## hexagonal HgO (P3$_1$21), neutral Hg self-interstitial, 24-atom simulation cell
HSE06@PBE results
remark: doubtful
calculated widest gap near the Fermi level: 0.587 eV
experiment: undoped HgO (Pnma): band gap = 2.2 eV (at an unstated temperature)

## Li$_6$SbBi (R$\bar{3}$m), neutral Bi antisite on the Sb site, -0.5% biaxial strain in the (0001) plane (cubic {111}), 32-atom supercell
B3LYP results
calculated widest gap near the Fermi level: 1.499 eV
calculated gap between filled and empty levels: 1.499 eV

## YF$_3$ (Pm$\bar{3}$m)
rSCAN results
calculated widest gap near the Fermi level: 7.963 eV
calculated gap between filled and empty levels: 7.963 eV

## Cs2IBr (P4/mmm), Se substituting for Br, 1 in 8
HSE06 results
calculated widest gap near the Fermi level: 2.608 eV
calculated gap between filled and empty levels: 1.575 eV
net spin moment of the cell: 1 μB
largest spin moment on one atom: 0.512 μB

## Ga2SeS (P3m1), Zn substituting for Ga (site 4 of 8), 4.17% Zn
PBE+D3(BJ) results
calculated widest gap near the Fermi level: 0.780 eV
calculated gap between filled and empty levels: 0.000 eV

## Zr$_3$GeO$_8$ (I$\bar{4}$2m), neutral Ge antisite on the Zr site (8-fold site), 24-atom simulation cell
PBE0@PBE results
calculated widest gap near the Fermi level: 3.923 eV
calculated gap between filled and empty levels: 3.923 eV

## BiSbSe$_2$Te (R3m), neutral Sb antisite on the Te site, 35-atom simulation cell
r²SCAN+D3(BJ) results
calculated widest gap near the Fermi level: 0.844 eV
calculated gap between filled and empty levels: 0.000 eV
experiment: undoped BiSbSe2Te (phase not stated): band gap = 0.3 eV (single crystal, approximate, bulk gap of topological insulator)

## ordered SnSe$_{0.5}$S$_{1.5}$, neutral Sn antisite on the Se site in a sheet, 36-atom simulation cell
HSE06@PBE results
calculated widest gap near the Fermi level: 1.154 eV
calculated gap between filled and empty levels: 1.154 eV

## 2H-MoS$_2$ (P6$_3$/mmc), with +1% equibiaxial strain applied parallel to (0001)
LDA results
calculated widest gap near the Fermi level: 0.669 eV
calculated gap between filled and empty levels: 0.669 eV

## boehmite (HAlO$_2$) (Cmc2$_1$), neutral O-site vacancy (4-fold site), biaxial ε$_∥$ = +0.8% on (010), 32 atoms/cell
r²SCAN+D3(BJ) results
calculated widest gap near the Fermi level: 3.902 eV
calculated gap between filled and empty levels: 3.902 eV

## ordered Ga$_{0.6}$Al$_{0.4}$N (R3m)
r2SCAN results
calculated widest gap near the Fermi level: 2.788 eV
calculated gap between filled and empty levels: 2.788 eV
experiment: Ga0.6Al0.4N (alloy, wurtzite, P63mc): band gap = 4.22 eV (film, 295 K, optical transmission)

## HfTiZr2O8 (I-42m), Nb substituting for Hf, 1 in 5
r2SCAN results
calculated widest gap near the Fermi level: 2.775 eV
calculated gap between filled and empty levels: 1.075 eV

## ordered Hf$_{0.75}$Zr$_{0.25}$O$_2$ (P1), neutral Hf-site vacancy (site 1 of 3), 24-atom simulation cell
revPBE results
calculated widest gap near the Fermi level: 3.444 eV
calculated gap between filled and empty levels: 0.000 eV

## tetragonal GeO$_2$
LAK results
calculated widest gap near the Fermi level: 2.827 eV
calculated gap between filled and empty levels: 2.827 eV
experiment: band gap = 4.6 eV (rutile, single crystal, spectroscopic ellipsometry)

## Ga$_2$AlP$_3$ (P3m1), neutral F interstitial, 24-atom simulation cell
PBE results
calculated widest gap near the Fermi level: 1.645 eV
calculated gap between filled and empty levels: 0.000 eV

## Ge2Si3 (C2/m)
mBJ results
calculated widest gap near the Fermi level: 1.135 eV
calculated gap between filled and empty levels: 1.135 eV

## n = 2 Ruddlesden–Popper Sr$_3$Ti$_2$O$_7$, neutral O-site vacancy (site 3 of 3), 48-atom simulation cell
B3LYP results
remark: doubtful: the moment doesn't fit the electron count, so bands are partly filled on this k-mesh
calculated widest gap near the Fermi level: 3.502 eV
calculated gap between filled and empty levels: 0.000 eV
net spin moment of the cell: 1 μB
largest spin moment on one atom: 0.159 μB
experiment: undoped Sr3Ti2O7 (I4/mmm): band gap = 3.14 eV (powder, UV-visible diffuse reflectance)

## CrO$_3$ (Ama2), N substitutional on O (site 1 of 3), x_N = 4.17%
optB88-vdW results
calculated widest gap near the Fermi level: 0.979 eV
calculated gap between filled and empty levels: 0.979 eV
experiment: undoped CrO3 (Ama2): optical gap = 2.0 eV (crystalline)

## InGaZnO$_4$ (R3m), Cd substitutional on Ga, 1 in every 4 substituted
B3LYP results
calculated widest gap near the Fermi level: 1.774 eV
calculated gap between filled and empty levels: 0.656 eV
net spin moment of the cell: 1 μB
largest spin moment on one atom: 0.402 μB
experiment: undoped InGaZnO4 (R-3m): band gap = 3.27 eV (powder, optical gap)

## 4H-SiC
PBE+D3 results
calculated widest gap near the Fermi level: 2.314 eV
calculated gap between filled and empty levels: 2.314 eV
experiment: band gap = 3.26 eV (4H, indirect)

## Tl3AsSe2S (Cm), neutral Tl-on-As antisite, 28-atom cell
LDA results
calculated widest gap near the Fermi level: 0.454 eV
calculated gap between filled and empty levels: 0.454 eV

## ordered W$_{0.5}$Mo$_{0.5}$Se$_2$ (P$\bar{3}$m1), Nb substitutional on W, 1 in every 6 substituted
GFN1-xTB (tight binding) results
remark: doubtful: it relaxed to a cell whose proportions differ from the given one's by over 8%
calculated widest gap near the Fermi level: 0.731 eV
calculated gap between filled and empty levels: 0.000 eV
experiment: W0.5Mo0.5Se2 (monolayer, P63/mmc): optical gap = 1.57 eV (monolayer, 300 K, photoluminescence)

## Mg3ZnO4 (Pm-3m), Li substituting for Zn, 1 in 8
HSEsol results
remark: doubtful: the moment doesn't fit the electron count, so bands are partly filled on this k-mesh
calculated widest gap near the Fermi level: 4.326 eV
calculated gap between filled and empty levels: 0.000 eV
net spin moment of the cell: 0.502 μB
largest spin moment on one atom: 0.048 μB

## InGa$_6$YN$_8$ (P$\bar{4}$2m)
PBE results
calculated widest gap near the Fermi level: 1.160 eV
calculated gap between filled and empty levels: 1.160 eV

## wurtzite MgTe (P63mc)
LDA results
calculated widest gap near the Fermi level: 2.148 eV
calculated gap between filled and empty levels: 2.148 eV
experiment: band gap = 3.49 eV (β, wurtzite, direct)

## KBe$_2$BO$_3$F$_2$ (R32)
HSE06@PBE results
calculated widest gap near the Fermi level: 8.018 eV
calculated gap between filled and empty levels: 8.018 eV
experiment: optical gap = 8.45 eV (UV absorption edge)

## WO$_3$ (Cmcm)
PBE results
calculated widest gap near the Fermi level: 1.345 eV
calculated gap between filled and empty levels: 1.345 eV
experiment: WO3 (phase not stated): band gap = 2.8 eV (orthorhombic)

## Li$_3$PSeS$_3$ (Cm)
HSE06 results
calculated widest gap near the Fermi level: 3.685 eV
calculated gap between filled and empty levels: 3.685 eV

## Ge2SiN4 (P21/m), neutral Ge-on-Si antisite, 28-atom cell
PBEsol results
calculated widest gap near the Fermi level: 2.731 eV
calculated gap between filled and empty levels: 2.731 eV

## calcite-type InBO$_3$
HSE06@PBE results
calculated widest gap near the Fermi level: 4.624 eV
calculated gap between filled and empty levels: 4.624 eV
experiment: band gap = 5.3 eV (calcite type, powder)

## Pb2STe (R-3m), neutral S vacancy, 28-atom cell
HSE06@PBE results
calculated widest gap near the Fermi level: 0.574 eV
calculated gap between filled and empty levels: 0.574 eV

## ordered Mg$_{0.5}$Zn$_{0.5}$SnO$_3$ (R3), Sb substitutional on Sn (site 2 of 2), 1 in every 8 substituted
PBEsol results
calculated widest gap near the Fermi level: 1.531 eV
calculated gap between filled and empty levels: 0.000 eV